DFT results

orthorhombic FeB$_2$ (iron diboride) (space group No. 62) was studied in AMSET without the carriers' screening of phonons (r2SCAN's bands fitted to HSE06's, with spin-orbit coupling), where its μ$_h$ (AMSET, 900 K) equals 11 cm² V⁻¹ s⁻¹, its peak thermoelectric power factor (PF) for holes calculated with AMSET at 900 K equals 97.1 μW/(cm K²), its p-type Seebeck coefficient S (10¹⁹ cm⁻³, 900 K, AMSET) equals 644 μV K⁻¹, its dimensionless figure of merit at 900 K, optimized over hole concentration, for an assumed phonon thermal conductivity equals 3.30, its AMSET hole mobility along the second-best axis at 900 K equals 14 cm² V⁻¹ s⁻¹ and its 1/τ$_{POP}$ (holes, pure crystal, 900 K) equals 64.8 per ps.

tetragonal AgAlTe$_2$ (silver aluminium telluride) (space group No. 122) (temperature: 300) was studied in r2SCAN+rVV10, where its largest eigenvalue of κ$_{lat}$ (r2SCAN, phonon BTE, T = 300 K) equals 1.55 W m-1 K-1, its κ$_L$ (avg., isotopically pure, 300 K, r2SCAN-BTE) equals 1.51 W m-1 K-1, its r2SCAN BTE 4ph share of heat-carrying phonon scattering at T = 300 K equals 26.4 %, its phonon mean free path at 50% cumulative lattice thermal conductivity at 300 K (BTE, r2SCAN) equals 48.6 nm, its BTE-calculated LTC along the a axis at 300 K using r2SCAN equals 1.55 W m-1 K-1 and its b-axis lattice thermal conductivity at 300 K from the Boltzmann transport equation with r2SCAN equals 1.55 W m-1 K-1.

Within phonons alone in r2SCAN, at 300 K, TiSi2-type titanium digermanide is found to have a r2SCAN electron mean free path at 300 K, including any spin-orbit correction of 11.0 nm and a resistivity due to phonon scattering at 300 K, calculated with the r2SCAN functional and any correction for spin-orbit interaction of 14.09 μΩ cm.

Within optB86b-vdW, monoclinic CaF$_8$In$_2$ (space group No. 12) is found to have a V/N of 14.6 Å3/atom.

Within HSE06 hybrid DFT, tetragonal BiGdO$_8$V$_2$ (space group No. 119) is found to have a HSE06 birefringence at 193 nm of 0.029 and a real part of the complex refractive index at 193 nm from HSE06 bands of 2.44.

Within r2SCAN meta-GGA, monoclinic C$_2$OTi$_6$ (space group No. 12) is found to have a density of 4.63 g/cm^3, an E$_{compound}$ − E$_{competing}$ phases of 40 meV per atom, an E$_{coh}$ per atom of 6.27 eV/atom and a DOS at E$_F$ of 0.47 per eV per atom.

orthorhombic HoAlO$_3$ (holmium aluminate) (space group No. 62) was studied in HSE06 hybrid DFT (remark: 4f levels left out), where its computed band-gap energy equals 7.62 eV.

hexagonal BCo$_6$Si$_2$ (space group No. 189) was studied in r2SCAN meta-GGA, where its modulus of rigidity equals 100 GPa and its modulus of elasticity in tension equals 262 GPa.

Within r2SCAN meta-GGA, the (001) surface of BaRh2Si9 (space group C2/c) is found to have a surface formation energy of 1.23 J/m².

Within r2SCAN meta-GGA, the (310) facet of tetragonal LiNi$_4$O$_5$ (space group No. 87) is found to have a surface formation energy of 1.04 J/m².

Within r2SCAN+rVV10, orthorhombic Ga$_2$S$_2$Se$_2$Sr (space group No. 66) is found to have a formation energy per atom of -1.29 eV/atom.

tetragonal Ba$_3$GaO$_5$ (space group No. 140) was studied in r2SCAN meta-GGA, where its V/N equals 17.2 Å3/atom.

Within r2SCAN meta-GGA, orthorhombic Ge$_2$O$_5$Sr (space group No. 55) is found to have a formation energy per atom of -2.22 eV/atom.

Sc2SnC (space group P63/mmc) was studied in r2SCAN, quasi-harmonic to first order, where its average linear CTE at 300 K (r2SCAN) equals 10.2 ppm/K, its average linear thermal expansion coefficient from 300 to 1000 K calculated with r2SCAN equals 11.17 ppm/K, its average Grüneisen parameter at 300 K (r2SCAN) equals 1.53 and its α$_V$ B$_T$ (300 K, r²SCAN) equals 3.00 MPa/K.

Within r2SCAN meta-GGA, the (010) facet of Ca$_2$FeIrO$_6$ double perovskite (remark: may be polar) is found to have a surface formation energy of 1.34 J/m².

tetragonal AgGaMg$_2$S$_4$ (space group No. 121) was studied in r2SCAN meta-GGA, where its net magnetization equals 0.00 Bohr magnetons per atom.

Within G₀W₀@r2SCAN, Ta2Au (space group P42/mnm) is found to have a τ$_e$ at 2 eV (G₀W₀) of 5.7 fs, a mean free path for inelastic scattering of 2 eV electrons at the G0W0 level of 1.3 nm, a mean free path for inelastic scattering of 5 eV electrons at the G0W0 level of 0.3 nm, a G0W0 hole lifetime at 2 eV of 4.5 fs and an inelastic mean free path (IMFP) of 2 eV holes from G₀W₀ of 0.8 nm.

As measured, OSiSr3 (Pnma) has an optical gap of 0.84 eV (from a Tauc plot for a direct gap, at room temperature, by diffuse reflectance, on a pressed powder). Within PBE0, orthorhombic OSiSr$_3$ (space group No. 62) is found to have a computed minimum direct energy gap of 1.33 eV, a bandgap calculated with spin–orbit coupling (SOC) of 1.32 eV, a density of 3.98 g/cm^3 and an E$_{compound}$ − E$_{competing}$ phases of -15 meV per atom.

tetragonal As$_4$CdIn$_2$Si (space group No. 121) was studied in perturbation theory (r2SCAN), where its high-frequency dielectric constant ε$_∞$ used in the AMSET calculation equals 11.9.

In the lab, CuGaTe2 (I-42d) shows a formation enthalpy of -168.2 kJ/mol. chalcopyrite copper gallium telluride (space group No. 122) was studied in HSE06+D3, where its formation energy per atom equals -0.34 eV/atom.

rhombohedral GeO$_6$Rb$_2$Te (space group No. 146) was studied in PBEsol, with the gap widened to HSE06's, where its electronic part of the relative permittivity after widening the bandgap to that of HSE06 equals 3.0 and its static dielectric constant with the band gap corrected to the HSE06 value equals 8.0.

Within r2SCAN meta-GGA, Y6Tl2N (space group Fm-3m, no. 225) is found to have a net magnetization of 0.00 Bohr magnetons per atom.

zinc-blende GaSb (space group F-43m) was studied in r2SCAN+rVV10 with the gap of HSE06, with independent particles, where its film extinction coefficient at 193 nm equals 2.59 and its 193 nm refractive index (RI) of the film equals 0.95.

Within PBEsol with the coupling to phonons, CaTi2N3 (space group P-3m1) is found to have an electronic specific heat coefficient γ of 6.33 mJ/(mol K²).